Crystal	Space group	System	experimental value	Method	Remark	Result
S2 Se4 Ti1 W2	P3m1	-1.2% [11-20] uniaxial strain	-	rev-vdW-DF2	-	N(E) within ~0.2 eV of EF 0.279 states/eV per atom; elastic strain energy 1.576 meV/atom; tension-positive uniaxial stress -2.011 GPa
C₂H₆Mg	P2₁/c	with the lattice vectors of C₂H₆Zn	-	r²SCAN+D3(BJ)	-	mean nearest-neighbour (NN) spacing 1.211 angstrom; mean bond length between the Mg site and its 2 nearest neighbours 2.143 angstrom
SrFe2O4	Imma	-	SrFe2O4 (P21/c): volume 14.32 Å³/atom (diffraction)	SevenNet-l3i5 (machine-learned potential)	-	average volume per atom 13.4 Å³/atom
C4 Cr2 Hf1 Ta1	R-3m	-	-	r2SCAN	doubtful	E_f -0.41 eV per atom
Fe6 Ni7 V1	P4/mmm	at 1.5 GPa	-	r2SCAN	-	N(E) within ~0.4 eV of EF 0.660 states/eV per atom; degree of spin polarisation around EF -42.25 %; largest on-site spin moment 2.902 μB
Re1 S8 Ti1 V2	Pmm2	Pmm2 chemical order, 0% hetero-pairs	-	r²SCAN+D3(BJ)	-	unit-cell parameter a 3.174 angstrom; unit cell dimension b 12.09 angstrom; unit cell dimension c 5.554 angstrom; density ρ 4.617 g cm⁻³; mean nearest-neighbour (NN) spacing 2.365 angstrom
Bi1 Na2 S2 Sc1 Se2	P2/m	biaxial ε∥ = +1.5%, (001) plane	-	vdW-DF-cx	doubtful	average electron effective mass 0.80 m₀
Sb6 Sc1 Y5	C2/m	biaxial ε∥ = +1.5%, (001) plane	-	r2SCAN	-	longest Sc bond length in the first coordination shell 3.035 angstrom; perpendicular strain ε⊥ along the (001) normal -1.361 %
Co1 Cu5 Ru2	P3m1	-	-	PET-OMat-S (machine-learned potential)	-	VRH shear modulus G 69.49 GPa; polycrystalline Young's modulus (Hill) 183.5 GPa; C11 289.5 GPa; C12 140.4 GPa; C13 99.62 GPa; C33 279.1 GPa
Cr1 Ni5	P4/mmm	-	-	PBEsol+SOC	-	magnetic moment per atom 0.32 μB/atom
Mn3Al5	Cmmm	-	-	PBEsol	-	unit-cell parameter a 7.531 angstrom; unit cell dimension b 7.574 angstrom; unit cell dimension c 3.765 angstrom; density ρ 4.636 g cm⁻³; mean nearest-neighbour (NN) spacing 2.592 angstrom; d_min(Mn–first shell) 2.546 angstrom
C4 Lu1 Mn4 Sc1	F222	biaxial ε∥ = +3.6%, (001) plane	-	r2SCAN	-	average volume per atom 11.2 Å³/atom
Ga4 S1 Se3	P6₃mc	+2.4% strain along the [1-100] axis, no transverse cell relaxation	-	r2SCAN	-	calculated energy gap 1.32 eV
Cl2 Cu1 O2 Pb2	I4/mmm	-	-	GAM	-	N(E) within ~0.2 eV of EF 0.158 states/eV per atom
LuNiC2	P4/nmm	-	-	PET-OMat-S (machine-learned potential)	-	E_f -0.32 eV per atom
B2 VRu	Pm-3m	at 4 GPa	-	PBEsol	-	N(E) within ~0.2 eV of EF 1.567 states/eV per atom; avg. Fermi velocity vF 3.171 10⁵ m/s